DFT results

At the PBEsol level, Mg3HfZr5 (Cm) shows a D(E) averaged from about 0.4 eV below to about 0.4 eV above EF of 0.862 states/eV per atom, a polycrystalline shear modulus in the Voigt-Reuss-Hill approximation of 39.68 GPa, a Young's modulus (Voigt–Reuss–Hill average) of 100.6 GPa, a max. Γ phonon freq. (computed cell) of 241.9 cm-1, an enthalpy of mixing ΔH_mix from the R-3m end members MgZr2 and MgHf2 of 0.969 meV atom⁻¹ and a ν_VRH of 0.268. According to LDA, Hg2SiGeTe2 (Pm) has a D(E) averaged from about 0.4 eV below to about 0.4 eV above EF of 0.312 states/eV per atom and a max. Γ phonon freq. (computed cell) of 237.7 cm-1. At the r²SCAN+SOC level, Au3Sn6BiSb2 (C2/m) shows a D(E) averaged from about 0.4 eV below to about 0.4 eV above EF of 0.433 states/eV per atom. At the PBEsol level, Ba2Ga3Si (P6/mmm) (under biaxial strain of -1% in the (11-20) plane) shows a D(E) averaged from about 0.4 eV below to about 0.4 eV above EF of 0.516 states/eV per atom, an E_strained − E_unstrained of 1.722 meV atom⁻¹ and an average in-plane stress (tensile positive) of -1.090 GPa. According to PBEsol, Sr2LaHfO6 (C2/m) has a D(E) averaged from about 0.4 eV below to about 0.4 eV above EF of 0.899 states/eV per atom, a polycrystalline shear modulus in the Voigt-Reuss-Hill approximation of 39.80 GPa, a Young's modulus (Voigt–Reuss–Hill average) of 106.7 GPa, a max. Γ phonon freq. (computed cell) of 678.9 cm-1, a ν_VRH of 0.341 and a polycrystalline longitudinal sound velocity of 5.093 km s⁻¹. According to r2SCAN, LaCr2Ge2C (P4/mmm) has a D(E) averaged from about 0.4 eV below to about 0.4 eV above EF of 0.507 states/eV per atom, a spin polarisation near the Fermi level of 21.37 % and a largest on-site spin moment of 1.904 Bohr magnetons. At the PBEsol level, HfTa2Nb2 (P-1) shows a D(E) averaged from about 0.4 eV below to about 0.4 eV above EF of 1.353 states/eV per atom and a max. Γ phonon freq. (computed cell) of 178.7 cm-1. According to PBEsol, Pb2GeSi9 (P3m1) has a D(E) averaged from about 0.4 eV below to about 0.4 eV above EF of 0.212 states/eV per atom, a polycrystalline shear modulus in the Voigt-Reuss-Hill approximation of 33.49 GPa, a Young's modulus (Voigt–Reuss–Hill average) of 87.01 GPa, a c11 of 117.8 GPa, a c12 of 55.01 GPa and a c13 of 41.19 GPa. According to LDA, RhSi2 (I4/mcm) has a D(E) averaged from about 0.4 eV below to about 0.4 eV above EF of 0.314 states/eV per atom. According to PBEsol, PtAg3 (Pm-3m) has a D(E) averaged from about 0.4 eV below to about 0.4 eV above EF of 0.326 states/eV per atom. At the r2SCAN level, HfTiTa2Ge2 (P4mm) shows a D(E) averaged from about 0.4 eV below to about 0.4 eV above EF of 0.463 states/eV per atom, a max. Γ phonon freq. (computed cell) of 257.4 cm-1 and an enthalpy of mixing ΔH_mix from the P4/nmm end members HfTaGe and TiTaGe of 9.458 meV atom⁻¹. At the PBEsol level, Pd3RhCo6 (Amm2) shows a D(E) averaged from about 0.4 eV below to about 0.4 eV above EF of 1.180 states/eV per atom, a spin polarisation near the Fermi level of -48.19 %, a polycrystalline shear modulus in the Voigt-Reuss-Hill approximation of 99.83 GPa, a Young's modulus (Voigt–Reuss–Hill average) of 261.1 GPa, a max. Γ phonon freq. (computed cell) of 262.2 cm-1 and a largest on-site spin moment of 1.887 Bohr magnetons. According to rMS-RPBEl, MnGa4 (Im-3m) has a D(E) averaged from about 0.4 eV below to about 0.4 eV above EF of 0.267 states/eV per atom and a largest on-site spin moment of 1.575 Bohr magnetons. In the lab, it shows an ordered moment of 0.8 μB (for Mn, at 1.5 K, by neutron powder diffraction, on a polycrystal). At the HSE06 level, Hf2ZrIr6Pt3 (C2/m) (under biaxial strain of -1.5% in the (001) plane) shows a D(E) averaged from about 0.4 eV below to about 0.4 eV above EF of 0.311 states/eV per atom, an E_strained − E_unstrained of 14.93 meV atom⁻¹ and an average in-plane stress (tensile positive) of -10.82 GPa. According to PBEsol, VHfTaO6 (P4_2nm) has a D(E) averaged from about 0.4 eV below to about 0.4 eV above EF of 0.374 states/eV per atom, a spin polarisation near the Fermi level of 99.81 % and a largest on-site spin moment of 1.526 Bohr magnetons. According to LDA, Si3As4 (Fd-3m) has a D(E) averaged from about 0.4 eV below to about 0.4 eV above EF of 0.442 states/eV per atom. According to HSE06, Y6In2GaP3 (C2/m) has a D(E) averaged from about 0.4 eV below to about 0.4 eV above EF of 0.379 states/eV per atom, a polycrystalline shear modulus in the Voigt-Reuss-Hill approximation of 38.47 GPa, a Young's modulus (Voigt–Reuss–Hill average) of 96.28 GPa, a max. Γ phonon freq. (computed cell) of 311.9 cm-1, an enthalpy of mixing ΔH_mix from the R-3m end members Y2InP and Y2GaP of 9.968 meV atom⁻¹ and a ν_VRH of 0.252. At the PBEsol level, TaV3S4Se4 (P3m1) shows a D(E) averaged from about 0.4 eV below to about 0.4 eV above EF of 0.509 states/eV per atom, a spin polarisation near the Fermi level of -21.52 % and a largest on-site spin moment of 1.201 Bohr magnetons. According to WC, PtNiCuAl2 (Cm) has a D(E) averaged from about 0.4 eV below to about 0.4 eV above EF of 0.451 states/eV per atom. At the TM level, TiTaWAl (P4mm) shows a D(E) averaged from about 0.4 eV below to about 0.4 eV above EF of 0.563 states/eV per atom. According to HSE06, CrCu3Se4 (P-43m) has a D(E) averaged from about 0.4 eV below to about 0.4 eV above EF of 0.320 states/eV per atom, a spin polarisation near the Fermi level of 67.71 % and a largest on-site spin moment of 2.455 Bohr magnetons. According to optB88-vdW, BaMn2Ge2 (I4/mmm) has a D(E) averaged from about 0.4 eV below to about 0.4 eV above EF of 0.651 states/eV per atom, a spin polarisation near the Fermi level of -41.00 % and a largest on-site spin moment of 2.223 Bohr magnetons. In the lab, BaMn2Ge2 (I4/mmm) shows an ordered moment of 3.6 μB (for Mn, 2 K, neutron diffraction). According to r2SCAN, TaCr2 (I4_1/amd) has a D(E) averaged from about 0.4 eV below to about 0.4 eV above EF of 0.951 states/eV per atom. At the r2SCAN level, ScRhNi2 (P4/mmm) shows a D(E) averaged from about 0.4 eV below to about 0.4 eV above EF of 0.761 states/eV per atom, a spin polarisation near the Fermi level of -35.99 % and a largest on-site spin moment of 0.552 Bohr magnetons. According to r2SCAN, La2Co4B2SiGe (Amm2) has a D(E) averaged from about 0.4 eV below to about 0.4 eV above EF of 0.537 states/eV per atom, a max. Γ phonon freq. (computed cell) of 590.1 cm-1 and an enthalpy of mixing ΔH_mix from the I4mm end members LaCo2BGe and LaCo2BSi of 1.336 meV atom⁻¹. At the PBEsol level, Fe2Al3 (I4/mmm) shows a D(E) averaged from about 0.4 eV below to about 0.4 eV above EF of 0.920 states/eV per atom, a spin polarisation near the Fermi level of -10.43 % and a largest on-site spin moment of 0.102 Bohr magnetons. According to PBEsol, B2 RuGa (Pm-3m) has a D(E) averaged from about 0.4 eV below to about 0.4 eV above EF of 0.838 states/eV per atom, a polycrystalline shear modulus in the Voigt-Reuss-Hill approximation of 103.7 GPa, a Young's modulus (Voigt–Reuss–Hill average) of 270.2 GPa, a c11 of 331.7 GPa, a c12 of 176.4 GPa and a c44 of 125.9 GPa. According to HISS, Mg3ZrSc2Pd6 (Immm) has a D(E) averaged from about 0.4 eV below to about 0.4 eV above EF of 0.466 states/eV per atom. According to rev-vdW-DF2, HfTe (P4/nmm) has a D(E) averaged from about 0.4 eV below to about 0.4 eV above EF of 0.664 states/eV per atom. According to r2SCAN, Cu10CoNi (I4/mmm) has a D(E) averaged from about 0.4 eV below to about 0.4 eV above EF of 0.441 states/eV per atom, a spin polarisation near the Fermi level of -34.08 % and a largest on-site spin moment of 2.064 Bohr magnetons. According to rVV10, SrCa2Ni3Si6 (C2/m) has a D(E) averaged from about 0.4 eV below to about 0.4 eV above EF of 0.343 states/eV per atom. According to PBEsol, B2 RuSi has a D(E) averaged from about 0.4 eV below to about 0.4 eV above EF of 0.151 states/eV per atom, a polycrystalline shear modulus in the Voigt-Reuss-Hill approximation of 118.1 GPa, a Young's modulus (Voigt–Reuss–Hill average) of 310.1 GPa, a c11 of 535.7 GPa, a c12 of 146.4 GPa and a c44 of 83.52 GPa.